SrPdO3 in C2/m, monoclinic ((010)-plane biaxial strain: -1%) was studied in B3PW91, where its calculated direct gap E_g,dir equals 3.688 eV.
Hg2SiS4 in I-42m, tetragonal was studied in OFR2, where its calculated direct gap E_g,dir equals 1.458 eV.
Within GW (G0W0@HSE06), Tl2MgGeS4 in I-42m, tetragonal is found to have a calculated direct gap E_g,dir of 1.940 eV.
Within TPSS, LuAlO3 in P2_1/m, monoclinic is found to have a calculated direct gap E_g,dir of 4.461 eV.
Within rMS-RPBEl, SnGe4Si in Imm2 (remark: doubtful: the gap is so narrow that the bands may be crossed or inverted) is found to have a calculated direct gap E_g,dir of 0.020 eV.
Within r²SCAN0+SOC, ordered InP0.4As0.4Sb0.2 in Imm2, orthorhombic is found to have a calculated direct gap E_g,dir of 1.086 eV.
CdMg4O5 in I-4m2 (+4.5% shear strain between [001] and [100]) was studied in DD-r²SCANH, where its calculated direct gap E_g,dir equals 4.857 eV.
Experimentally, unstrained GeS (Pnma) has a smallest direct gap of 1.6 eV (single crystal, room-temperature absorption). Within HSE06, orthorhombic GeS in Pnma, orthorhombic (-1.6% uniaxial strain parallel to [001]) is found to have a calculated direct gap E_g,dir of 1.735 eV.
Within PBEsol, Lu2SSeH2 in P-3m1, trigonal is found to have a calculated direct gap E_g,dir of 1.719 eV.
B3P2Sb in P3m1, trigonal was studied in GW (G0W0@HSE06), where its calculated direct gap E_g,dir equals 2.056 eV.
Within optB86b-vdW, ordered Si0.25Ge0.75 in R3m, rhombohedral is found to have a calculated direct gap E_g,dir of 0.272 eV.
ordered GaTeBr0.5I0.5 in Cm, monoclinic (with the lattice vectors of Al2Te2BrI) was studied in LDA, where its calculated direct gap E_g,dir equals 0.829 eV.
BaB2GeO6 in R-3, rhombohedral (+0.75% uniaxial strain parallel to [0001]) was studied in DD-RSH-CAM, where its calculated direct gap E_g,dir equals 8.869 eV.
SrGaAs in P3m1, trigonal was studied in HSE06, where its calculated direct gap E_g,dir equals 0.913 eV.
YCdInO4 in R3m was studied in SCAN0, where its calculated direct gap E_g,dir equals 3.373 eV.
Within HISS, ordered Ba0.5Ca0.5Ga2O4 in Imm2, orthorhombic is found to have a calculated direct gap E_g,dir of 5.877 eV.
Within DD-r²SCANH, CdHgZnTe3 in Cm, monoclinic is found to have a calculated direct gap E_g,dir of 1.206 eV.
Cu2TeI6 in R-3, rhombohedral was studied in HSE06+D3, where its calculated direct gap E_g,dir equals 2.127 eV.
Within DD-RSH-CAM, ordered In0.25Ga0.25Al0.5N in C2/m, monoclinic (under an applied pressure of 7.5 GPa) is found to have a calculated direct gap E_g,dir of 4.172 eV.
C3IN in P2_1/m, monoclinic was studied in r²SCAN0, where its calculated direct gap E_g,dir equals 5.306 eV.
In experiments on WO3 (P21/c) at ambient pressure, the smallest direct gap is 3.5 eV (direct optical gap, photoelectrochemical). Within M08-SO, WO3 in Pbcn (at 6 GPa) is found to have a calculated direct gap E_g,dir of 6.011 eV.
Experimentally, unstrained MgTe (F-43m) has a band gap of 3.6 eV. zinc-blende MgTe ((111)-plane biaxial strain: -2%) was studied in HSE06, where its calculated direct gap E_g,dir equals 3.264 eV.
As measured, PtS (tetragonal, B17, P42/mmc) has a band gap of 0.64 eV (polycrystal, thermal gap, p-type). Within M11, PtS in P42/mmc (-4.5% biaxial strain in the (100) plane, other dimensions held) is found to have a calculated direct gap E_g,dir of 6.461 eV.
Within HSE06, ordered Cs0.25Rb0.5K0.25H in Cmmm, orthorhombic is found to have a calculated direct gap E_g,dir of 3.615 eV.